compound	symmetry	system	expt.	theory	calculated smallest direct gap [eV]
SnTiS4	P-6m2	at the lattice parameters of WSnS4	-	HSE03	1.170
α-boron	R-3m	+3% uniaxial deformation along [1-100], cell otherwise fixed	B (amorphous): smallest direct gap 1.38 eV (film, from spectral dependence of imaginary permittivity, optical constants)	GLLB-SC	2.622
zirconium germanate (ZrGeO4)	Cmmm	at the lattice parameters of TiGeO4	-	PBEsol0	4.138
orthorhombic iron disulfide	-	+1.6% uniaxial deformation along [001], cell otherwise fixed	-	DFT (LDA)	1.241
GaInN2	P3m1	-	In0.5Ga0.5N (alloy, wurtzite, P63mc): band gap 1.75 eV (film, 295 K, optical absorption)	GW (G0W0 from PBE)	1.103
BN	Fmm2	-2.4% biaxial strain in the (010) plane	BN (hexagonal (layered), P63/mmc): smallest direct gap 6.42 eV (film, 300 K, photocurrent excitation spectroscopy)	HSE06@PBE	6.094
Mo4SeTe7	P3m1	-	-	HSE06@PBE	1.109
normal spinel magnesium gallate	-	-	-	DFT (LDA)	3.294
10H-zinc sulfide	-	under biaxial strain of +1% in the (0001) plane	unstrained ZnS (F-43m): band gap 3.7 eV (295 K, optical transmission)	GLLB-SC	3.625
SnGeHf2O6	-	sheet	-	DFT-r2SCAN	3.897
tantalum dioxyfluoride (TaO2F)	P4_2/mmc	pressure: 4.5 GPa	TaO2F (Pm-3m) at ambient pressure: optical gap 4.1 eV (powder, diffuse reflectance)	DFT-PBE	2.543
rhombohedral barium titanate	-	under biaxial strain of +2.4% in the (0001) plane	unstrained BaTiO3 (tetragonal, P4mm): smallest direct gap 3.05 eV (single crystal, 298 K, from k^2 extrapolation, optical absorption edge)	r2SCANh	4.368